Calculations on TiSrO3 (R-3, no. 148) with HSE06 yield a volume of 13.2 A^3/atom. In experiments on TiSrO3 (Pm-3m), the volume is 11.85 Å³/atom (diffraction). Calculations on the (110) IrScLiSb surface (F-43m, no. 216) (11.3 Å thick film) with BLYP (remark: doubtful: it includes the strain energy of another functional's geometry) yield a surface energy γ of 0.57 J m-2. Calculations on NiPt2V (F222, no. 22) with PBEsol yield a volume of 13.3 A^3/atom. With SG4, we obtain for a film, in (010) orientation, of Sn2RuLa5 (thickness t ≈ 12 Å (ordered-cell indices), Y substitution at the outermost La sites) a N(E) within ~0.2 eV of E_F of 0.999 states/eV per atom. Calculations on the (100) Hg2CdSSe2 surface (Cmc2_1, no. 36) (19.2 Å thick film) with PBEsol yield a theoretical bandgap energy of 0.44 eV. Calculations on Ni4Ir (I4/m, no. 87) with PBEsol yield a bulk modulus of 252 GPa. Calculations on Sn8La2Mg (Cmmm, no. 65) with HSE12s yield a N(E) within ~0.4 eV of E_F of 0.449 states/eV per atom. With HSE06, we obtain for the (110) surface of Ti3GaC (C2/m) (5.9 Å film) a theoretical bandgap energy of 0.00 eV. Calculations on P at the S position (PS) (site 4 of 4) in W3TaS8 (Imm2, no. 44) (sublattice concentration 1/16) with r2SCAN+D3(BJ) yield a unit cell dimension a of 3.210 Å, a unit cell dimension b of 24.51 Å, a cell length c of 5.570 Å, a mean dopant-site bond length (CN = 3) of 2.423 Å and a relative change in volume per atom of -0.057 %. Calculations on Bi at the Ca position (BiCa) (site 1 of 3) in breyite (CaSiO3) (P-1, no. 2) (sublattice concentration 1/6) with r²SCAN yield a theoretical max. energy gap near E_F of 3.051 eV and a theoretical ε(lowest unoccupied) − ε(highest occupied) of 1.331 eV. Calculations on MgSbTe2Br (C2/m, no. 12) with AM05 yield a formation energy from the elements of -0.65 eV atom⁻¹. With CHGNet 0.3.0 (machine-learned potential), we obtain for Mo2WAl3O12 (C2/m) a volume of 10.5 A^3/atom. With r2SCAN+rVV10, we obtain for the (100) CoHfGe2 surface (P4/nmm, no. 129) (11.3 Å thick film) a work function φ of 4.45 eV. Calculations on Al6Cu2Mo (P-3m1, no. 164) with r2SCAN-L yield a N(E) within ~0.4 eV of E_F of 0.409 states/eV per atom. With HSEsol, we obtain for the (010) ZnAu4Ge surface (Fddd, no. 70) (8.9 Å thick film) a N(E) within ~0.2 eV of E_F of 0.322 states/eV per atom. Calculations on In at the Mg position (In_Mg) in V2MgO6 (C2/c, no. 15) (sublattice concentration 1/4) with rMS-RPBEl (remark: doubtful: it includes the strain energy of another functional's geometry) yield a ΔE_sub of 3.41 eV. Calculations on Sb at the Bi position (SbBi) in BiCoAsO5 (P-1, no. 2) (sublattice concentration 1/4) with PBEsol+DMFT yield a maximum long-time d-shell magnetic moment in the paramagnetic phase of 2.878 μB and a maximum short-time (τ = 0) d-shell moment of 2.901 μB. Calculations on the (010) ZrHf2Sc3N6 surface (C2/m, no. 12) (14.3 Å thick film) with HSEsol yield a N(E) within ~0.2 eV of E_F of 0.280 states/eV per atom. With PBEsol, we obtain for C substituting for N in Ca2Fe2Ge2N (C2/m) (1 in 4) a ΔE_sub of 1.51 eV. Calculations on Y at the La position (YLa) in Al3LaO6 (C2/c, no. 15) (sublattice concentration 1/4) with DD-RSH-CAM yield a theoretical max. energy gap near E_F of 7.836 eV and a theoretical ε(lowest unoccupied) − ε(highest occupied) of 7.836 eV. Calculations on a neutral Ni vacancy in Ni2Cu7 (P-31m) (27-atom cell) with PBEsol yield a N(E) within ~0.4 eV of E_F of 0.553 states/eV per atom. With RPA@r2SCAN, we obtain for CdMgGe (F-43m, no. 216) a mixing enthalpy with respect to Fm-3m Mg2Ge and Fm-3m Cd2Ge of -11.78 meV/atom. Calculations on a neutral Ge-on-Sn antisite defect (GeSn) (site 1 of 2) in SnGe3 (R3m, no. 160) (32-atom supercell) with r2SCAN+SOC yield a N(E) within ~0.4 eV of E_F of 0.055 states/eV per atom. Calculations on the (010) HgCdS2 surface (Pmc2_1, no. 26) (14.3 Å thick film) with r²SCAN yield a surface energy γ of 0.23 J m-2.